First-principles data

With hybrid DFT (HSE06), we obtain for TbNbO4 (C2/c) (remark: 4f levels left out) a calculated Eg (direct) of 5.37 eV. With r²SCAN, against HSE06's band edges, we obtain for an interstitial Co atom (Co(i)) in Mg2ZrO4 (C2/m) a donor level below the CBM of 0.79 eV, an acceptor ionisation energy (EA − EV) of 5.19 eV and a depth of the defect's deepest level from the nearer band edge of 2.60 eV. With DFT (r2SCAN), we obtain for Ru16AuSi15 (Fm-3m) a calculated band gap of 0.00 eV. Calculations on PdTiTe2 (P-3m1) with r²SCAN+rVV10 yield a calculated density of 7.79 g/cc, a formation energy with respect to competing phases of 96 meV per atom, a cohesive energy of the solid of 4.21 eV per atom and an electronic DOS g(EF) of 0.35 per eV per atom. Calculations on LaMg3 (Fm-3m) with DFT (r2SCAN) yield a calculated density of 3.33 g/cc, a formation energy with respect to competing phases of -24 meV per atom, a cohesive energy of the solid of 2.42 eV per atom and an electronic DOS g(EF) of 0.47 per eV per atom. With DFT (r2SCAN), we obtain for an interstitial P atom (P(i)) in Hf2Al4C5 (R-3m) (remark: with the framework broken) a binding energy of a single interstitial P atom of -1.04 eV. With HSE06+D3, we obtain for ordered Ga0.5Al0.5Sb (P-4m2) a magnetic moment per atom of 0.00 μ_B/atom. Calculations on Ba2MnTe3 (Pnma) with r²SCAN+rVV10 yield a V/N of 36.3 Å^3/atom. Experiment gives it a volume of 36.36 Å³/atom (diffraction). Calculations on B20 MnSi (P213) with DFT (r2SCAN) yield a calculated density of 5.82 g/cc, a formation energy with respect to competing phases of -10 meV per atom, a cohesive energy of the solid of 4.27 eV per atom and an electronic DOS g(EF) of 0.25 per eV per atom. In experiments on it, the density is 5.9 g/cm³ (288 K). Calculations on Cs3Hg2MnCl9 (R-3m) with r²SCAN+rVV10 yield a V/N of 29.3 Å^3/atom. With DFT (r2SCAN), we obtain for a (210)-oriented surface of Na (Fm-3m) a specific surface energy of 0.27 J/m². Experimentally, Na (Im-3m) has a mean surface energy of 0.28 J/m². With DFT (r2SCAN), we obtain for a (11-23)-oriented surface of hexagonal MnSb a specific surface energy of 0.83 J/m². Calculations on the (210) surface of antiperovskite Sr3SnO (Pm-3m) with r²SCAN+rVV10 yield an E_vac − EF of 2.77 eV. With DFT (r2SCAN), we obtain for the (01-12) surface of Ba6Ni5O15 (R32) a r²SCAN adsorption energy of NH3 of -0.74 eV. Calculations on a (010)-oriented surface of Sc15IrMo8O48 (Fmm2) with DFT (r2SCAN) (remark: may be polar) yield a specific surface energy of 0.99 J/m². Calculations on La2In3Bi3 (Pmmm) with r²SCAN+rVV10 yield an elongation of the Wulff polyhedron of 1.03, a Wulff shape flatness of 1.074, a Wulff-shape surface energy Σγ_hkl A_hkl/ΣA_hkl of 0.70 J/m², a formation energy E_f of 5 nm NPs of -0.476 eV per atom and a Wulff crystal sphericity of 0.94.